Within GGA-PBE, RuCo2Ni [P4/mmm] is found to have a formation energy of 0.14 eV/atom.
K2WAgI6 [Fm-3m] was studied in PET-MAD-S 1.6 (machine-learned potential), where its shear modulus (Hill average) equals 7.50 GPa, its Young's modulus (Hill average) equals 20.40 GPa, its elastic constant C11 equals 40.48 GPa, its elastic constant C12 equals 16.26 GPa and its elastic constant C44 equals 5.39 GPa.
Within SevenNet-0 (machine-learned potential), In3PSb2 [I4/mmm] (+0.8% [100] uniaxial strain) is found to have an energy relative to the unstrained cell of 0.166 meV/atom and a uniaxial stress, positive in tension of 0.253 GPa.
In3PAs2 [I-4m2] was studied in GFN1-xTB (tight binding), where its lowest optical phonon at the zone centre (negative if imaginary) equals 23.36 cm⁻¹.
Within GGA-PBE, infinite-layer SrCuO2 [P4/mmm] is found to have a formation energy of -1.71 eV/atom.
Experiment gives Nb (Im-3m) a volume of 18.56 Å³/atom (diffraction). Within GGA-PBEsol, Nb [Im-3m] is found to have a volume of 17.5 Å³/atom.
HfMoTiN3 [Imm2] was studied in SevenNet-0 (machine-learned potential) (remark: without LO-TO splitting), where its highest zone-center phonon equals 473 cm-1.
Within r²SCAN, ordered Mo0.5W0.5Sb [P-3m1] (remark: doubtful: it includes the strain energy of another functional's geometry) is found to have a formation energy of 0.43 eV/atom.